- L12 AuPd₃ (Pm3̄m, no. 221): r2SCAN+rVV10 atomic volume 15 Å3/atom
- As₂CrCsTe₇ (C2, no. 5): MACE-MPA-0 (machine-learned potential) atomic volume 41 Å3/atom
- TiW (Pm-3m): EAM (force field) atomic volume 17 Å3/atom
- Al₂GaLi₃O₆ (C2/m, no. 12): SevenNet-0 (machine-learned potential) atomic volume 9 Å3/atom
- wurtzite GeSi (P6₃mc, no. 186): DFT (PBE) atomic volume 22 Å3/atom
- B₂ScV (P2₁/m, no. 11): PET-OMat-S (machine-learned potential) atomic volume 11 Å3/atom
- Hf₂LaNaO₆ (I4̄2m, no. 121): r2SCAN meta-GGA atomic volume 13 Å3/atom
- CHf₃N₂ (I4/mmm, no. 139): PET-OMAD-S (machine-learned potential) atomic volume 12 Å3/atom
- orthorhombic Sb₂Se₃ (Pnma, no. 62): rev-vdW-DF2 atomic volume 27 Å3/atom [experiment: volume 27.09 Å³/atom (diffraction)]
- C₃Si (P4̄m2, no. 115): r2SCAN meta-GGA atomic volume 8 Å3/atom
- cubic GeTe (Fm3̄m, no. 225): DFT (PBEsol) atomic volume 26 Å3/atom [experiment: volume 27.27 Å³/atom (diffraction)]
- Ga₃InSb₄ (P4̄3m, no. 215): DFT-LDA atomic volume 29 Å3/atom
- LiAg (P4/mmm): r2SCAN+rVV10 atomic volume 15 Å3/atom [experiment: LiAg (Pm-3m): volume 15.90 Å³/atom (diffraction)]
- ZrSnN2Cl2 (Pmm2): r2SCAN+rVV10 atomic volume 19 Å3/atom
- Si₃Sn₅ (P4̄3m, no. 215): PET-OMAD-S (machine-learned potential) atomic volume 29 Å3/atom
- β-CsI₃Sn: PET-MAD-S 1.6 (machine-learned potential) atomic volume 47 Å3/atom [experiment: CsI3Sn (Pnma): volume 43.59 Å³/atom (300 K, diffraction)]
- CaGa₂ (P6₃/mmc, no. 194): DFT (PBEsol) atomic volume 20 Å3/atom
- YSc3AlGaN6 (C2): DFT (PBE) atomic volume 12 Å3/atom
- Sb3GaSe4Te2 (Cm): rev-vdW-DF2 atomic volume 28 Å3/atom
- HfSnSi2O8 (Imm2): MACE-MPA-0+D3(BJ) (machine-learned potential) atomic volume 10 Å3/atom
- CsCl-type YZn: revPBE atomic volume 23 Å3/atom [experiment: volume 22.56 Å³/atom (diffraction)]
- As₂CdKY (Cmc2₁, no. 36): PET-MAD-S 1.6 (machine-learned potential) atomic volume 27 Å3/atom
- Ag (Fm3̄m, no. 225): PW91 atomic volume 18 Å3/atom [experiment: volume 17.05 Å³/atom (293 K, diffraction)]
- Ge₃HfO₈ (C2/m, no. 12): DFT-LDA atomic volume 10 Å3/atom